MS2 predicts that zircon (ZrSiO4) has a volume of 10.9 Å³/atom. In experiments on ZrSiO4 (I41/amd), the volume is 10.86 Å³/atom (diffraction).
r²SCAN gives monoclinic potassium hexafluoroyttrate a volume of 18.5 Å³/atom.
PBE+U gives FePb4S14Sb6 [P2_1/c, No. 14] (remark: it relaxed far from the starting structure) a volume of 25.6 Å³/atom. As measured, it has a volume of 24.27 Å³/atom (296 K, diffraction).
rVV10 gives monoclinic lanthanum orthophosphate a volume of 13.1 Å³/atom. As measured, it has a volume of 12.74 Å³/atom (diffraction).